FeRh4ZnSn2 in P4/mmm was studied in rVV10 (remark: not the ground state), where its compression modulus equals 167 GPa.
MgCdSe$_2$ in Amm2 (-0.5% biaxial strain in the (100) plane) was studied in HSE06, where its strong optical absorption onset E$_{onset}$ at 10 μm⁻¹ equals 3.711 eV, its optical reflectivity at a wavelength of 589 nm equals 15.79 %, its index of refraction at 589 nm equals 2.318, its imaginary part of the refractive index at 589 nm equals 0.000, its index of refraction at 193 nm equals 2.481 and its imaginary part of the refractive index at 193 nm equals 1.492.
ThSi2-type yttrium disilicide in I4$_1$/amd (+3.6% biaxial strain in the (001) plane) was studied in r2SCAN+D3(BJ), where its cell volume per atom equals 19.0 Å^3/atom. Experiment gives unstrained YSi2 (P6/mmm) a volume of 17.53 Å³/atom (diffraction).
Within rMS-RPBEl, Fe$_5$CoRh$_2$ in I4/mmm (-2.25% biaxial strain in the (001) plane) is found to have a DOS within ~0.2 eV of E$_F$ of 0.503 states/eV per atom, a spin polarisation near the Fermi level of -49.58 % and a max. atomic spin moment m$_s$ of 3.010 Bohr magnetons.
CdHfN$_2$ in I4$_1$/amd (on the lattice of ZnHfN2) was studied in r2SCAN, where its mean nearest-neighbour (NN) spacing equals 2.148 Å and its average distance from the Cd site to its 4 nearest neighbors equals 2.186 Å.
ZrNbRu2Co2 in Imm2 was studied in PBEsol, where its enthalpy of formation equals -0.23 eV per atom.
chalcopyrite zinc germanium arsenide was studied in PBEsol, where its calculated lowest direct band-gap energy E$_{dir}$ equals 0.161 eV. In experiments on it, the band gap is 1.15 eV.
Within r2SCAN+D3(BJ), VWTa₂S₈ in Imm2, No. 44 is found to have a cell volume per atom of 18.6 Å^3/atom.
Rb3ReO4 in Imm2 (+2.4% uniaxial strain along [001]) was studied in TASK, where its median optical excitation energy equals 9.113 eV.
Zr$_6$CSn in R$\bar{3}$ was studied in LDA, where its enthalpy of formation equals -0.40 eV per atom.
Within PET-OMat-S (machine-learned potential), A15 V$_3$Sn is found to have a cell volume per atom of 15.3 Å^3/atom. In experiments on V3Sn (Pm-3n), the volume is 15.39 Å³/atom (diffraction).
FeBr$_3$ (iron(III) bromide) in R$\bar{3}$ (at 2 GPa) was studied in r2SCAN+rVV10, where its relative volume change equals -8.021 %.